compound	space group	method	result	lab value
K2Rh4P3	I4/mmm	r²SCAN	formation energy -0.7 eV/atom	-
MoRuGe	F-43m	r²SCAN	volume 17 Å³/atom	-
Fe2VSi	Fm-3m	r²SCAN	volume 11 Å³/atom	volume 11.15 Å³/atom (diffraction)
orthorhombic cadmium tin phosphide CdSnP₂	Pna2₁, orthorhombic	r2SCAN, averaged at 300 K	mean hole mass 0.56 mₑ	-